crystal	symmetry	functional	remark	result	experiment
A15 AuTa3	Pm-3n	r2SCAN meta-GGA	-	states at the Fermi level 1.47 per eV per atom	-
BaB2H6	R3m	r²SCAN+rVV10	-	distance to the next valence band 1.08 eV	-
ScRhIrSn	I-4m2	r2SCAN meta-GGA	metallic, and in good metals electrons carry most of the heat	bulk over shear modulus 2.04; longitudinal sound speed 5.17 km/s; transverse sound speed 2.81 km/s; mean sound speed 3.14 km/s; Debye temperature 367 K; minimum lattice thermal conductivity 0.93 W/(m K)	-
InZnPtZr	F-43m	r2SCAN meta-GGA	-	interband ε2 (0.5 eV) 2.8; interband ε2 (0.75 eV) 4.6; interband ε2 (1 eV) 4.3; interband ε2 (1.25 eV) 10; interband ε2 (1.5 eV) 36; interband ε2 (2 eV) 15	-
C10H18	P2_1/c	r²SCAN+rVV10	-	volume 8.0 Å³ per atom	volume = 7.68 Å³/atom (100 K, diffraction)
IrLa2Si3	Fmmm	r2SCAN meta-GGA	-	mean interband ε2 from 800 to 2500 nm 24	-
InCa4GeN2	Amm2	r2SCAN meta-GGA	-	resistivity times mean free path along worst axis 855 ×10⁻¹⁶ Ω m²	-
TaTlS3	Pnma	r²SCAN shifted to the HSE06 gap	-	refractive index at long wavelengths 3.10; electronic permittivity 9.62; refractive index at 589 nm 3.05; birefringence at long wavelengths 0.443; birefringence at 589 nm 0.165; onset of direct absorption at 1 per μm 1.31 eV	-
Li2Ag2ZnF6	C2/m	r2SCAN meta-GGA	-	electron mass (at 5° from the normal to the ab plane) 0.54 m_e; electron mass (along b) 0.66 m_e; electron mass (at 5° from a) 0.71 m_e	-
Sc2MgHf	R3m	r2SCAN meta-GGA	-	states at the Fermi level 0.99 per eV per atom	-
Pd12NbSc3	P4/mmm	r2SCAN meta-GGA	-	reflectance (450 nm) 63 %; reflectance (550 nm) 57 %; reflectance (633 nm) 57 %; reflectance (650 nm) 58 %	-
BaTe3	Pmm2	r²SCAN+rVV10	-	unscreened plasma energy of free electrons 3.02 eV; least unscreened plasma energy over polarisations 0.18 eV; lowest plasmon 12.82 eV; sunlight absorbed by an opaque piece 56 %; daylight through a 10 nm film 67 %; width of hyperbolic range 1.29 eV	-